DFT results

At the LAK level, Fe2PdPt3Ni2 in Pmmm shows a magnetic moment of 1.28 Bohr magnetons per atom.
At the GGA-PBEsol level, Sr2Hg4CdIn in R-3m (uniaxially strained by -0.8% along [1-100]) shows a mean atomic volume of 25.3 Å3/atom.
According to r²SCAN, Li5NCl2 in R-3m (uniaxially strained by +0.75% along [1-100]) has a lowest zone-center optical phonon frequency (negative if imaginary) of 103.5 1/cm, a ⟨ε_∞⟩ of 3.381 and an isotropically averaged refractive index n(λ → ∞) of 1.839.
According to PET-OMAD-S (machine-learned potential), ZnSnCSe in I212121 (uniaxially strained by -0.75% along [010]) has a mean atomic volume of 19.1 Å3/atom.
In the lab, LiC (Immm) shows a volume of 11.99 Å³/atom (diffraction). At the PBE+D3 level, LiC in Immm shows a mean atomic volume of 11.5 Å3/atom.
According to GGA-PBE, SnCoPF in P4/mmm has a density of 5.347 g cm⁻³, a mean NN distance of 2.284 Å, a cell parameter a of 3.934 Å, a length of lattice vector c of 4.567 Å and a ⟨d⟩ from the Co site to its 2 NNs of 2.284 Å.
At the LDA level, WMoO6 in Amm2 (remark: doubtful) shows a harmonic mean of the directional hole effective masses of 1.520 m_e.
At the r2SCAN+D3(BJ) level, hafnium ditelluride (HfTe2) in Pa-3 shows a mean atomic volume of 29.3 Å3/atom.